Computed values

cobalt nickel silicide (CoNi2Si6) (space group I4/mmm, no. 139) (P = 4.5 GPa) was studied in LDA (VWN), where its average DOS within approximately ±0.2 eV of the Fermi level equals 0.143 states/eV per atom. yttrium lead zirconium oxide (Y2PbZrO6) (space group R32, no. 155) was studied in DFT-LDA, where its calculated lowest direct band-gap energy E_dir equals 1.921 eV. Within rev-vdW-DF2, InGaSbCl (space group P3m1, no. 156) is found to have an atomic volume of 30.0 Å³/atom. Within WC, Mn2PtNi9 intermetallic (space group P4/mmm, no. 123) is found to have an average DOS within approximately ±0.4 eV of the Fermi level of 1.252 states/eV per atom, a spin polarization near the Fermi level of -13.50 % and a max. atomic spin moment ms of 3.066 Bohr magnetons. MoSSe (space group P3m1, no. 156) was studied in vdW-DF-cx, where its calculated band-gap energy equals 0.38 eV. Experiment gives MoSSe (P3m1) a band gap of 1.96 eV (film, 1 layer, 13 K, scanning tunnelling spectroscopy). Within DFT (PBEsol), tantalum vanadium titanium silicide (Ta2VTiSi4) (space group Pmm2, no. 25) is found to have an atomic volume of 14.7 Å³/atom. Within DFT-LDA, hafnium niobium chromium nitride (Hf2Nb2CrN5) (space group I4/mmm, no. 139) ((001) biaxial strain, ε = -1.2%) is found to have a magnetic moment per atom of 0.21 μB/atom. wurtzite BeO (space group P63mc) (-1% biaxial strain in the (0001) plane) was studied in GW (G0W0@PBEsol), where its calculated band-gap energy equals 10.56 eV. Experimentally, unstrained BeO (wurtzite, P63mc) has a band gap of 10.5 eV (approximate value).